Simulation summary

[GGA-PBEsol] BaSnSTe (space group Pmm2, no. 25): calculated Eg = 0.00 eV
[r2SCAN+D3(BJ)] PI3 (space group R-3, no. 148): calculated Eg = 2.15 eV
[GGA-PBEsol] La2PbHfO6 (space group R-3, no. 148), (0001) in-plane biaxial strain of +1.5%: calculated Eg = 2.42 eV
[HSE06@PBE] Sn2S3Se, sheet: calculated Eg = 1.83 eV
[GGA-PBE] InGa2AlSb4 (space group Cm), +1% uniaxial strain along [100]: calculated Eg = 0.00 eV
[GGA-PBE] SrMgHfTiO6 (space group F-43m): calculated Eg = 1.47 eV
[HSE06@PBE] Ga5AlP6 (space group P3m1, no. 156): calculated Eg = 2.25 eV
[PBEsol+D3(BJ)] HgZn3Te4 (space group P3m1, no. 156): calculated Eg = 0.57 eV
[GGA-PBEsol] Hf3ZrO8 (space group Amm2, no. 38), lattice fixed to that of Hf3TiO8: calculated Eg = 4.36 eV
[PBE0@PBE] MgZn2O3 (space group Cm, no. 8), Cm configuration, 39% heteroatomic pairs: calculated Eg = 3.79 eV; vs experimental value: MgZn2O3 (alloy, P63mc): band gap 3.99 eV (film, optical transmission)
[HSE06@PBE] GeSi5N8 (space group I-4, no. 82): calculated Eg = 5.15 eV
[HSE06@PBE] YTaO4 (space group I-4m2, no. 119), (001) in-plane biaxial strain of +2.4%: calculated Eg = 4.21 eV; vs experimental value: YTaO4 (phase not stated): optical gap 5.1 eV (undoped, absorption and luminescence spectra)
[GW (G0W0 from PBE)] marcasite-type FeSe2 (space group Pnnm, no. 58): calculated Eg = 0.64 eV; vs experimental value: band gap 0.9 eV
[GGA-PBEsol] PbSc2B2O7 (space group R32, no. 155): calculated Eg = 4.05 eV
[r²SCAN] La3Ru4Fe4B6 (space group Fmm2): calculated Eg = 0.00 eV
[HSE06+D3(BJ)] rutile GeO2 (space group P42/mnm, no. 136), under uniaxial strain of +1.5% in the [110] direction, other dimensions fixed: calculated Eg = 2.91 eV; vs experimental value: unstrained GeO2 (rutile, P42/mnm): band gap 4.68 eV (10 K, optical absorption)
[LDA] B2AlAsSb2 (space group P3m1): calculated Eg = 0.76 eV
[HSEsol] Sc3InAl2N6 (space group Cm, no. 8): calculated Eg = 2.28 eV
[GGA-PBEsol] CuAlTe2 (space group P3m1, no. 156), P = 4 GPa: calculated Eg = 0.00 eV; vs experimental value: CuAlTe2 (I-42d) at ambient pressure: band gap 2.06 eV
[GGA-PBEsol] SnGe3Si2N8 (space group Pm, no. 6): calculated Eg = 2.16 eV
[HSE06@PBE] RbAsF6 (space group R-3, no. 148), P = 6 GPa: calculated Eg = 7.51 eV
[r²SCAN] Zr3Hf (space group Pm-3m, no. 221): calculated Eg = 0.00 eV
[LDA] MgCd3S4 (space group Amm2, no. 38), under uniaxial strain of -4.5% in the [001] direction, other dimensions fixed: calculated Eg = 1.65 eV
[PBE0@PBE] rutile SnO2 (space group P42/mnm, no. 136), uniaxial strain ε = -1.5% along [001]: calculated Eg = 3.58 eV; vs experimental value: SnO2 (P42/mnm): band gap 3.5 eV (n-type electrode)
[GGA-PBEsol] MnFeCoSn (space group F-43m), -0.75% uniaxial strain along [110]: calculated Eg = 0.00 eV
[PW91] SnGe (space group Fmmm, no. 69): calculated Eg = 0.00 eV
[HSE06] Mg2GeSiO6 (space group R3, no. 146): calculated Eg = 6.53 eV
[HSE06] wurtzite AlN (space group P63mc): calculated Eg = 5.70 eV; vs experimental value: band gap 5.9 eV (hexagonal, 293 K)
[HSE06] Ge2Si5 (space group Cm, no. 8), P = 2 GPa: calculated Eg = 1.11 eV
[GGA-PBE] TiO2 (space group P42/nmc, no. 137): calculated Eg = 2.45 eV; vs experimental value: TiO2 (phase not stated): band gap 3.05 eV (at T above 800 K)
[GGA-PBEsol] 4H-ZnS (space group P63mc, no. 186), initial space group P63mc: calculated Eg = 2.12 eV; vs experimental value: band gap 3.85 eV (4H)
[HSE06@PBE] cubic spinel Ge3N4, (111) in-plane biaxial strain of +2%: calculated Eg = 2.91 eV